First-principles data

Cr4Nd2Si5 (Ibam) was studied in GGA-PBE, where its ΔHf equals -0.23 eV per atom.

Within PBE+D3(BJ), ordered WS1.75Se0.25 (P3m1) ((0001)-plane biaxial strain: +1.6%) is found to have an energy difference ΔE with respect to the unstrained lattice of 8.036 meV per atom and a direction-averaged in-plane stress σip (positive for tension) of 4.420 GPa.

O6SnSr2Ti (P4/mmm) was studied in rigid-ion Morse (force field), where its mean atomic volume equals 12.8 A^3/atom.

Within EAM (force field), Cu (Fm-3m) is found to have a mean atomic volume of 11.8 A^3/atom. In the lab, it shows a volume of 11.58 Å³/atom (diffraction).

Within HSE, a two-dimensional (2D) nanosheet of GeSb2Te4 (remark: doubtful) is found to have an electron affinity χ of 4.53 eV.

Within GGA-PBEsol, Cd6SSe3Te2 (P3m1) is found to have a lowest zone-centre optic mode frequency (negative when imaginary) of 31.41 1/cm.

GaSbTe3 (Immm) was studied in GGA-PBE, where its ΔHf equals -0.09 eV per atom.

Within r²SCAN, GeSi7 (Pm) (-2.4% uniaxial strain along [001]) is found to have an energy difference ΔE with respect to the unstrained lattice of 6.685 meV per atom and a uniaxial stress (tension positive) of -4.366 GPa.

Within PET-MAD-S 1.6 (machine-learned potential), As4BNbZn2 (I-4) (remark: without LO-TO splitting) is found to have a highest phonon wavenumber at q = 0 (without LO–TO splitting) of 540 1/cm.

Within PBE+D3(BJ), HfSe2 (P63/mmc) is found to have a mean atomic volume of 24.1 A^3/atom.

Within PET-OMAD-S (machine-learned potential), AgAl4Cu11 (P-4m2) ((001)-plane biaxial strain: +1%) is found to have a mean atomic volume of 12.4 A^3/atom.

Rb2NiTe2 (Immm) (+3% shear strain between [100] and [010]) was studied in PET-MAD-S 1.6 (machine-learned potential), where its energy difference ΔE with respect to the unstrained lattice equals 1.710 meV per atom and its shear stress equals 0.544 GPa.